First-principles data

FeNiP (Pm), +2% biaxial strain in the (010) plane | DFT (PBE) | unit-cell parameter a 5.916 angstrom | b lattice parameter 3.312 angstrom | lattice constant c 5.948 angstrom | crystallographic density D_x 7.167 g/cm3 | nearest-neighbor distance averaged over all atoms 2.258 angstrom | shortest Fe nearest-neighbour distance 2.181 angstrom
Zn2InAl3O8 (Cm, no. 8), (010) plane strained biaxially by -4.5% | DFT (PBE) | unit-cell parameter a 16.47 angstrom | b lattice parameter 3.342 angstrom | lattice constant c 5.293 angstrom | crystallographic density D_x 5.214 g/cm3 | nearest-neighbor distance averaged over all atoms 1.884 angstrom | shortest Al nearest-neighbour distance 1.819 angstrom
rutile GeO2 (P42/mnm), started as rutile | DFT (PBE) | unit-cell parameter a 4.470 angstrom | lattice constant c 2.894 angstrom | crystallographic density D_x 6.009 g/cm3 | nearest-neighbor distance averaged over all atoms 1.892 angstrom | shortest interatomic distance involving Ge 1.892 angstrom; vs measured: a = 4.395, c = 2.859 Å (rutile), density = 6.24 g/cm³ (tetragonal)
MgZn2Se3 (Immm, no. 71) | DFT (PBEsol) | unit-cell parameter a 3.769 angstrom | b lattice parameter 5.345 angstrom | lattice constant c 11.32 angstrom | crystallographic density D_x 5.708 g/cm3 | nearest-neighbor distance averaged over all atoms 2.634 angstrom
ordered ZrI1.5Br1.5 (Pm, no. 6) | PBE+D3(BJ) | unit-cell parameter a 6.831 angstrom | b lattice parameter 6.316 angstrom | lattice constant c 7.085 angstrom | crystallographic density D_x 4.934 g/cm3 | nearest-neighbor distance averaged over all atoms 2.774 angstrom | conventional-cell β 117.9 deg
T-phase bismuth ferrite, (001) plane strained biaxially by +1.5% | rev-vdW-DF2 | unit-cell parameter a 3.770 angstrom | lattice constant c 4.653 angstrom | crystallographic density D_x 7.853 g/cm3 | nearest-neighbor distance averaged over all atoms 2.000 angstrom | shortest Fe nearest-neighbour distance 1.848 angstrom | first-shell Fe bond distance (max.) 1.983 angstrom; vs measured: unstrained BiFeO3 (phase not stated): density = 8.38 g/cm³ (ceramic, X-ray density, nominal composition, minor impurity phases present, X-ray diffraction)
NaAgIn2S4 (C2/m, no. 12), at a pressure of 3 GPa | DFT (PBEsol) | unit-cell parameter a 14.43 angstrom | b lattice parameter 3.709 angstrom | lattice constant c 6.382 angstrom | crystallographic density D_x 5.266 g/cm3 | nearest-neighbor distance averaged over all atoms 2.633 angstrom | shortest Na nearest-neighbour distance 2.771 angstrom
K2VO3 (Cmcm, no. 63) | PBE+U | unit-cell parameter a 10.11 angstrom | b lattice parameter 7.021 angstrom | lattice constant c 5.504 angstrom
ordered W0.5Mo0.5S2 (R3m, no. 160), (0001) plane strained biaxially by +2.4% | PBE+D3(BJ) | unit-cell parameter a 3.231 angstrom | lattice constant c 35.64 angstrom | crystallographic density D_x 6.310 g/cm3 | nearest-neighbor distance averaged over all atoms 2.420 angstrom | shortest S nearest-neighbour distance 2.417 angstrom | first-shell S bond distance (max.) 2.424 angstrom
Ge11C (P3m1, no. 156), (0001) plane strained biaxially by +0.8% | r2SCAN meta-GGA | unit-cell parameter a 3.939 angstrom | lattice constant c 19.08 angstrom | crystallographic density D_x 5.251 g/cm3 | nearest-neighbor distance averaged over all atoms 2.348 angstrom | shortest C nearest-neighbour distance 1.988 angstrom | first-shell C bond distance (max.) 1.988 angstrom
barium zirconium silicate (BaZrSi3O9) (P-6c2, no. 188), (0001) plane strained biaxially by -3% | DFT (PBE) | unit-cell parameter a 6.642 angstrom | lattice constant c 10.40 angstrom | crystallographic density D_x 3.817 g/cm3 | nearest-neighbor distance averaged over all atoms 1.741 angstrom | shortest O nearest-neighbour distance 1.624 angstrom | first-shell O bond distance (max.) 1.648 angstrom; vs measured: unstrained BaZrSi3O9 (bazirite, P-6c2): a = 6.755, c = 9.98 Å (synthetic), density = 3.82 g/cm³ (natural mineral)
Zr3TiPt4Si4 (Pm, no. 6), (001) plane strained biaxially by +2% | r2SCAN meta-GGA | unit-cell parameter a 6.699 angstrom | b lattice parameter 3.960 angstrom | lattice constant c 7.414 angstrom | crystallographic density D_x 10.25 g/cm3 | nearest-neighbor distance averaged over all atoms 2.554 angstrom | shortest Pt nearest-neighbour distance 2.420 angstrom
BaZrTe6 (Amm2, no. 38), (001) plane strained biaxially by +3% | PBE+D3(BJ) | unit-cell parameter a 4.441 angstrom | b lattice parameter 4.455 angstrom | lattice constant c 25.66 angstrom | crystallographic density D_x 6.503 g/cm3 | nearest-neighbor distance averaged over all atoms 3.131 angstrom | shortest Zr nearest-neighbour distance 2.923 angstrom
rock-salt CaS (Fm-3m) | DFT (PBE) | unit-cell parameter a 5.710 angstrom | crystallographic density D_x 2.574 g/cm3 | nearest-neighbor distance averaged over all atoms 2.855 angstrom | shortest S nearest-neighbour distance 2.855 angstrom | first-shell S bond distance (max.) 2.855 angstrom; vs measured: a = 5.68 Å (cF8), density = 2.59 g/cm³ (oldhamite, cubic)
LaCuS2 (P21/c), at 8 GPa | DFT (PBEsol) | unit-cell parameter a 6.168 angstrom | b lattice parameter 7.120 angstrom | lattice constant c 6.662 angstrom | crystallographic density D_x 6.106 g/cm3 | nearest-neighbor distance averaged over all atoms 2.392 angstrom | shortest S nearest-neighbour distance 2.242 angstrom; vs measured: LaCuS2 (monoclinic, P21/c) at ambient pressure: density = 5.29 g/cm³ (single crystal, directly measured density); LaCuS2 (P21/c): a = 6.619, b = 7.31, c = 6.926 Å (diffraction, on the paper's own axes)
Sr3CoVO7 (Aea2) | PBE+U | unit-cell parameter a 5.452 angstrom | b lattice parameter 5.452 angstrom | lattice constant c 21.13 angstrom